DFT results

When W$_2$Mo$_2$S$_7$Se (P3m1) (-1% equibiaxial strain in (0001)) is calculated with GFN1-xTB (tight binding), the volume is 17.2 Å³/atom.
We ran PET-OMAD-S (machine-learned potential) on InSbS4 (Cmmm) (at 6 GPa) and found that its volume is 21.6 Å³/atom.
When V$_6$FeGe (Pm$\bar{3}$) is calculated with AM05, the volume is 12.5 Å³/atom.
We ran GGA-PBE on PrCoGa (Pnma) and found that its volume is 19.3 Å³/atom. Experiment gives PrCoGa (Pnma) a volume of 19.17 Å³/atom (diffraction).
When BaSrBi (I4/mmm) (-1% equibiaxial strain in (001)) is calculated with GGA-PBEsol, the volume is 39.1 Å³/atom.
We ran LAK on rutile tin(IV) oxide (P4$_2$/mnm) and found that its volume is 12.2 Å³/atom. Measurements on SnO2 (P42/mnm) find a volume of 11.91 Å³/atom (diffraction).
We ran PBE+D3(BJ) on HfZrS$_4$ (P2/m) and found that its volume is 21.6 Å³/atom.
We ran PBE+U on Gd$_2$Pd$_2$Sn (P4/mbm) and found that its volume is 22.9 Å³/atom.
When GeSi$_3$O$_8$ (P3) (1.5 GPa) is calculated with r2SCAN+D3(BJ), the volume is 15.4 Å³/atom.
When rock salt yttrium monoselenide (Fm$\bar{3}$m) is calculated with r2SCAN+rVV10, the volume is 23.7 Å³/atom. As measured, it has a volume of 23.76 Å³/atom (diffraction).
When CdHgTe$_2$ (P$\bar{4}$m2) is calculated with MACE-MPA-0 (machine-learned potential), the volume is 36.9 Å³/atom.
When CuPt-ordered Ga$_2$PAs (R3m) is calculated with optB88-vdW, the volume is 22.2 Å³/atom.
When Fe$_3$NiB$_4$ (Cm) (ε_[100] = +0.5%, uniaxial) is calculated with MACE-MPA-0 (machine-learned potential), the volume is 7.9 Å³/atom.
When Sn$_4$Si$_4$C$_5$Ge$_3$ (Pm) (-2.25% equibiaxial strain in (100)) is calculated with PET-OMat-S (machine-learned potential), the volume is 16.9 Å³/atom.
We ran GGA-PBEsol on RuCr2Pd (P4/mmm) and found that its volume is 13.4 Å³/atom.
We ran PET-OMAD-S (machine-learned potential) on Ag$_3$In$_3$SnSb (Pmm2) and found that its volume is 22.8 Å³/atom.